Task: estimate the DFT (PBE) result for TiWCu2 (Pmm2).
Answer: ΔEf 0.2 eV/atom

Task: estimate the DFT (PBE) result for Ba2TiRuO6 (Fm-3m).
Answer: ΔEf -2.4 eV/atom

Q: What does DFT-LDA give for InGa2Sb3 (Imm2) (remark: without LO-TO splitting)?
A: The highest phonon wavenumber at q = 0 (without LO–TO splitting) is 219 cm^-1.

Task: estimate the DFT (PBE) result for W3Mo5N8 (P3m1) (+2% biaxial strain in the (0001) plane) (remark: doubtful: the average over energy may be far from the value at the Fermi level itself, and can even change the other way).
Answer: mean density of states in a window of roughly ±0.4 eV centred on EF 0.389 states/eV per atom

Q: What does SevenNet-l3i5 (machine-learned potential) give for ZrTi3Si4 (Pm)?
A: The volume is 16 Å3/atom.

Task: estimate the EAM (force field) result for PtNi4 (R-3m) (remark: without LO-TO splitting).
Answer: highest phonon wavenumber at q = 0 (without LO–TO splitting) 303 cm^-1

Task: estimate the Stillinger-Weber (force field) result for wurtzite CdTe (P63mc).
Answer: volume 34 Å3/atom
Measurements on CdTe (F-43m) find a volume of 34.01 Å³/atom (diffraction).

Q: What does r2SCAN+rVV10 give for MoSTe (R3m) (remark: doubtful: it includes the strain energy of another functional's geometry)?
A: The ΔEf is -0.6 eV/atom.

Q: What does revPBE give for CaPbSe2 (P4/mmm)?
A: The volume is 29 Å3/atom.

Q: What does DFT (PBEsol) give for Pb3ZrTi2O9 (Pm) (+2.4% biaxial strain in the (001) plane)?
A: The longest O–X distance (X = first-shell neighbor) is 2.235 Å and the strain along the (001) plane normal is -1.660 %.

Task: estimate the DFT-LDA result for matlockite-type PbFBr.
Answer: volume 21 Å3/atom
In the lab, it shows a volume of 22.10 Å³/atom (diffraction).

Task: estimate the r2SCAN+SOC result for a sheet of HfSSe.
Answer: valence band maximum below the vacuum level 6.8 eV

Q: What does r2SCAN+D3(BJ) give for InSb3Te6 (Cm) (+5.4% shear strain between [001] and [010])?
A: The ⟨dNN⟩ is 2.960 Å, the shortest center-to-vertex distance in the Sb coordination polyhedron is 2.916 Å and the longest Sb–X distance (X = first-shell neighbor) is 3.225 Å.

Q: What does MACE-MPA-0 (machine-learned potential) give for SrCaO2 (R-3m)?
A: The elastic constant C44 is 62.66 GPa, the Hill-averaged Poisson ratio is 0.226, the longitudinal sound speed in the polycrystalline material is 6.460 km s⁻¹, the transverse acoustic velocity vT in polycrystalline form is 3.843 km s⁻¹ and the elastic-constant Debye temperature TD is 504.7 K.

Q: What does DFT-LDA give for YScGa2N4 (P4/mmm) (on the lattice of YScAl2N4) (remark: doubtful)?
A: The mean density of states in a window of roughly ±0.2 eV centred on EF is 0.065 states/eV per atom.

Task: estimate the PET-MAD-S 1.6 (machine-learned potential) result for In5GaN6 (Cm).
Answer: volume 15 Å3/atom